Calculated properties

At the r²SCAN+rVV10 level, Li1 Mg1 O3 Tl1 (space group Imm2) shows an orientationally averaged effective hole mass (harmonic average) of 1.861 m₀.
According to PBEsol, Au1 Ba1 La1 S3 (space group Cmcm) (remark: without LO-TO splitting) has a top zone-centre optical mode of 277 cm^-1.
At the SevenNet-l3i5+D3(BJ) (machine-learned potential) level, ordered MoS0.5SeTe0.5 (space group Pm) shows a formation enthalpy of -0.64 eV/atom.
At the PBEsol level, Ge1 Si2 W6 (space group P-62m) shows a formation enthalpy of 0.04 eV/atom.
According to HISS, Ba1 Hf1 N2 (space group P4/nmm) has a calculated lowest direct band-gap energy E_dir of 2.872 eV. As measured, Ba1 Hf1 N2 (P4/nmm) has a smallest direct gap of 2.18 eV (298 K, diffuse reflectance).
At the rVV10 level, Pb2 S3 Se3 Ti1 (space group P3m1) (on the lattice of Sn2TiS3Se3) shows a calculated bandgap energy of 0.00 eV.
At the HSE06 level, Co1 Cu1 Zn1 Zr1 (space group F-43m) shows a calculated bandgap energy of 0.00 eV.
According to PET-OMat-S (machine-learned potential), Cd2Zn3SSe4 (space group R3m) has a c44 of 19.08 GPa, a polycrystalline Poisson's ratio ν (Hill average) of 0.315, a polycrystalline longitudinal elastic wave velocity vl of 4.002 km/s, a transverse elastic wave velocity in the polycrystal of 2.080 km/s and a Debye temperature from elastic constants of 236.0 K.
At the B3LYP level, Cd3 Pb1 S2 Se2 (space group C2) (+4.5% shear strain between [001] and [010]) shows a calculated lowest direct band-gap energy E_dir of 3.060 eV.
According to BEEF-vdW, Ag1 Hf1 Ni1 (space group I4mm) has a N(E) within ~0.2 eV of EF of 0.385 states/eV per atom, an average electron speed at the Fermi level of 4.953 10⁵ m/s, a direction-averaged Drude plasma frequency of 4.104 eV, an ωp (basal plane) of 4.437 eV, a c-axis Drude plasma frequency of 3.339 eV and a direction-averaged ρλ of 15.59 10⁻¹⁶ Ω m².
According to r²SCAN+D3(BJ), Al1 As2 B1 (space group Pmm2) has a calculated lowest direct band-gap energy E_dir of 0.471 eV.
At the PET-OMat-S (machine-learned potential) level, ordered Cd0.75Hg0.25S0.5Se0.5 (space group R3m) (+1.12% shear strain between [0001] and [11-20]) shows a strain energy Es of 0.129 meV atom⁻¹ and a shearing stress (τ) of 0.143 GPa.